Computed values

| Crystal | Space group | System | Method | Remark | Result | experiment |
|---|---|---|---|---|---|---|
| orthorhombic NiFe₂ | No. 71 | - | BEEF-vdW | - | mean density of states in a window of roughly ±0.2 eV centred on EF 0.772 states/eV per atom; average band velocity magnitude at EF 3.258 10⁵ m/s; spin polarization ratio near the Fermi energy -61.74 %; largest local spin magnetic moment μ_spin 2.565 μ_B | - |
| ScSb3Se4Te2 | Cm | -1% uniaxial strain along [010] | PET-OMat-S+D3(BJ) (machine-learned potential) | - | V/N 27.6 Å^3/atom | - |
| Cl | Cmce | at 3 GPa | HSE06+D3 | - | distance from chlorine to the furthest atom in its first coordination sphere 1.970 Å; relative volume change -24.81 % | - |
| Pb2Zn3Se5 | R3m | at 3 GPa | hybrid DFT (HSE06) | - | theoretical Eg 0.98 eV | - |
| trigonal Pb₂KCsAs₂ | No. 156 | - | PET-OMat-S+D3(BJ) (machine-learned potential) | - | V/N 34.9 Å^3/atom | - |
| monoclinic FeKSe₂ | No. 15 | - | AM05 | - | largest local spin magnetic moment μ_spin 2.964 μ_B | ordered moment = 3 μB (powder, for Fe, neutron diffraction) |
| orthorhombic ZnPd₂Ca₂ | No. 71 | strained +5.4% in shear between [010] and [100] | DFT (PBEsol) | - | mean density of states in a window of roughly ±0.2 eV centred on EF 0.410 states/eV per atom; strain-induced change in total energy 7.203 meV atom⁻¹; shear stress 2.179 GPa | - |
| monoclinic Ga₃Ir₇ | No. 12 | - | MACE-MPA-0 (machine-learned potential) | - | V/N 14.6 Å^3/atom | - |
| tetragonal Cu₅MnAs | No. 123 | - | PBEsol+DMFT | - | highest long-lived on-site d-electron moment in the paramagnetic (PM) phase 3.605 μ_B; maximum instantaneous local moment of a d shell 3.724 μ_B | - |
| monoclinic InAl₃Ga₄As₆Sb₂ | No. 8 | +2.4% strain along the [100] axis, no transverse cell relaxation | GLLB-SC | - | theoretical Eg 0.66 eV | - |
| monoclinic Ru₃NbO₈ | No. 12 | - | DFT (r2SCAN) | - | a-axis length 9.212 Å; unit cell dimension b 6.119 Å; unit-cell parameter c 4.618 Å; crystal density 6.687 g/cc; mean nearest-neighbour distance 1.967 Å; conventional unit-cell parameter β 90.94 deg | - |
| wolframite-type VInO₄ | No. 13 | +2.4% (001) biaxial strain | DFT (PBEsol) | - | theoretical lowest direct band-gap energy E_dir 1.616 eV | - |
| tetragonal Cu₂AgScF₈ | No. 82 | under biaxial strain of +3.6% in the (001) plane, other dimensions fixed | MACE-MPA-0 (machine-learned potential) | - | strain-induced change in total energy 19.78 meV atom⁻¹; average in-plane stress (σxx + σyy)/2 (tensile > 0) 6.362 GPa | - |
| Ruddlesden-Popper ZrBa₂O₄ | No. 139 | under uniaxial strain of +3% in the [001] direction | hybrid DFT (HSE06) | - | absorption edge at α = 10 μm⁻¹ 5.688 eV; reflectance R at λ = 589 nm 10.62 %; real part of the complex refractive index at 589 nm 1.967; imaginary part of the refractive index at 589 nm 0.000; real part of the complex refractive index at 193 nm 2.625; imaginary part of the refractive index at 193 nm 0.604 | - |
| C6H6In2F2O4 | P-1 | at 1 GPa | HSE06+D3 | doubtful | hole conductivity effective mass (directional harmonic mean) 1.426 m_e | - |
| perovskite FeSrO₃ | - | -1% (001) biaxial strain | HLE17 | - | magnetization M 0.80 Bohr magnetons per atom | unstrained FeSrO3 (Pm-3m): saturation moment per atom = 0.7 μB (in a saturating field, 4 K, pulsed-field magnetization along [111]) |
| Mg2Ag3PdAl4 | P1 | +2.4% uniaxial strain along [100] | DFT (r2SCAN) | - | mean density of states in a window of roughly ±0.2 eV centred on EF 0.273 states/eV per atom; strain-induced change in total energy 3.030 meV atom⁻¹; σ (uniaxial, tension positive) 2.051 GPa | - |
| orthorhombic Ru₂Ir₃Cr | No. 38 | under uniaxial strain of -0.5% in the [010] direction | DFT (r2SCAN) | - | mean density of states in a window of roughly ±0.2 eV centred on EF 0.740 states/eV per atom; strain-induced change in total energy 0.667 meV atom⁻¹; σ (uniaxial, tension positive) -2.915 GPa | - |
| orthorhombic ZnMgHg₂Se₄ | No. 40 | - | hybrid DFT (HSE06) | - | total energy with respect to the I4̄-ordered phase 0.471 meV atom⁻¹ | - |
| Ag3Cu2NiIn2 | R3m | - | DFT (PBEsol) | - | V/N 15.6 Å^3/atom | - |
| trigonal Ca₃Sc₃Ge₂TaO₁₄ | No. 150 | constrained to the Ca₃Sc₃Si₂TaO₁₄ lattice | DFT (PBEsol) | - | theoretical lowest direct band-gap energy E_dir 4.202 eV | - |
| trigonal InCu₆La₂ | No. 164 | - | PET-MAD-S 1.6 (machine-learned potential) | - | C44 33.12 GPa; Hill-averaged Poisson ratio 0.393; polycrystalline P-wave velocity 3.527 km s⁻¹; polycrystalline shear wave velocity 1.482 km s⁻¹; Debye temperature ΘD from the average sound velocity 190.2 K | - |
| monoclinic AlCd₂AgSe₄ | No. 8 | - | hybrid DFT (HSE06) | - | enthalpy of formation -0.71 eV/atom | - |
| rhombohedral Al₂MgS₄ | No. 166 | - | r2SCAN+D3(BJ) | - | enthalpy of formation -1.44 eV/atom | - |
| monoclinic HgMg₄S₂Te₃ | No. 8 | - | DFT (PBEsol) | - | enthalpy of formation -0.84 eV/atom | - |
| MgMnSi | P4/nmm | -1.2% uniaxial strain along [001] | DFT (PBEsol) | - | strain-induced change in total energy 1.014 meV atom⁻¹; σ (uniaxial, tension positive) -1.771 GPa | - |
| hexagonal Cu₂Au₃Ba | No. 191 | constrained to the BaPt₃Cu₂ lattice | PBEsol+SOC | - | theoretical Eg 0.00 eV | - |
| tetragonal Ga₄ZnCd₃Sr₂ | No. 115 | - | AM05 | doubtful | mean density of states in a window of roughly ±0.2 eV centred on EF 0.342 states/eV per atom | - |
| tetragonal Ga₆PtSr | No. 123 | - | DFT (r2SCAN) | - | compression modulus 78 GPa | - |
| trigonal Pd₃Co₄Fe₃ | No. 156 | - | MACE-MPA-0 (machine-learned potential) | - | enthalpy of formation 0.11 eV/atom | - |
| Sc3RhCo2 | I4/mmm | I4/mmm order with 56% unlike pairs | DFT (PBEsol) | - | mean density of states in a window of roughly ±0.4 eV centred on EF 0.485 states/eV per atom; spin polarization ratio near the Fermi energy 5.24 %; largest local spin magnetic moment μ_spin 0.329 μ_B; total energy with respect to the P4/mmm-ordered phase 5.826 meV atom⁻¹ | - |
| rhombohedral Mo₂VTi₂ | No. 166 | at 2 gigapascals | DFT (r2SCAN) | - | a-axis length 4.408 Å; unit-cell parameter c 13.57 Å; crystal density 7.388 g/cc; mean nearest-neighbour distance 2.642 Å; minimum distance from V to its nearest neighbors 2.722 Å; distance from vanadium to the furthest atom in its first coordination sphere 3.064 Å | - |